First-principles data

When orthorhombic Sb2Se3 in Pnma is calculated with r2SCAN meta-GGA, the volume is 29.2 Å³ per atom. In experiments on it, the volume is 26.92 Å³/atom (diffraction).
When VOCl in Pmmn, no. 59 is calculated with r2SCAN meta-GGA, the volume is 17.2 Å³ per atom. Experiment gives it a volume of 16.44 Å³/atom (diffraction).
We ran r2SCANh on SrBi2O6 in P-31m, no. 162 and found that its volume is 15.8 Å³ per atom. In experiments on SrBi2O6 (P-31m), the volume is 15.77 Å³/atom (diffraction).
We ran revPBE on LaOs2 in P63/mmc, no. 194 and found that its volume is 19.6 Å³ per atom. In the lab, LaOs2 (Fd-3m) shows a volume of 19.29 Å³/atom (diffraction).
When HoAu2 in I4/mmm, no. 139 is calculated with r2SCANh, the volume is 20.3 Å³ per atom. When it is measured, the volume is 20.15 Å³/atom (diffraction).
We ran rev-vdW-DF2 on baddeleyite (ZrO2) and found that its volume is 11.8 Å³ per atom. In the lab, ZrO2 (P21/c) shows a volume of 11.70 Å³/atom (diffraction).
When green phase BaSm2CuO5 is calculated with r2SCAN meta-GGA, the volume is 14.4 Å³ per atom. As measured, it has a volume of 14.42 Å³/atom (diffraction).
We ran r2SCANh on Sr3Cu2Sc2O5S2 in I4/mmm and found that its volume is 15.3 Å³ per atom. In the lab, it shows a volume of 15.42 Å³/atom (diffraction).
When CdCl2-type CoCl2 in R-3m is calculated with DFT (PBEsol), the volume is 20.4 Å³ per atom. Measurements on it find a volume of 21.09 Å³/atom (diffraction).
We ran r2SCAN0 on BeSO4 in I-4, no. 82 and found that its volume is 11.6 Å³ per atom. Experimentally, it has a volume of 11.59 Å³/atom (diffraction).
We ran r2SCAN meta-GGA on MgBr2 in P-3m1, no. 164 and found that its volume is 28.0 Å³ per atom.
We ran DFT (PBEsol) on hcp Sc in P63/mmc, no. 194 and found that its volume is 23.6 Å³ per atom. As measured, it has a volume of 24.81 Å³/atom (diffraction).
We ran rev-vdW-DF2 on NaCl-type ThC and found that its volume is 18.9 Å³ per atom.
When B33 HfPt in Cmcm is calculated with DFT (PBE), the volume is 19.0 Å³ per atom. Experimentally, HfPt (Pm-3m) has a volume of 16.85 Å³/atom (diffraction).
We ran revPBE+D3 on GaN and found that its volume is 11.5 Å³ per atom. In the lab, it shows a volume of 11.52 Å³/atom (diffraction).
When Hf3Ge2 in P4/mbm, no. 127 is calculated with RPBE, the volume is 19.4 Å³ per atom.
When Ba2YInSe5 in Cmc21, no. 36 is calculated with r2SCAN+D3, the volume is 29.8 Å³ per atom. In the lab, it shows a volume of 29.37 Å³/atom (153 K, diffraction).
When B2 RhAl is calculated with DFT-LDA, the volume is 12.8 Å³ per atom.
We ran B3LYP on beta-Mo2N and found that its volume is 12.2 Å³ per atom. Experiment gives it a volume of 11.76 Å³/atom (diffraction).
We ran DFT (PBEsol) on tetragonal BaWO4 and found that its volume is 16.4 Å³ per atom.
We ran B3LYP on filled skutterudite PrFe4P12 and found that its volume is 14.5 Å³ per atom. Measurements on it find a volume of 14.03 Å³/atom (diffraction).
When inverse perovskite LiBaF3 is calculated with BLYP, the volume is 13.6 Å³ per atom.
When rocksalt SrSe in Fm-3m, no. 225 is calculated with r2SCAN0, the volume is 30.6 Å³ per atom. When it is measured, the volume is 30.23 Å³/atom (diffraction).
When KH3Se2O6 in Pbcn, no. 60 is calculated with r2SCAN+rVV10, the volume is 12.6 Å³ per atom.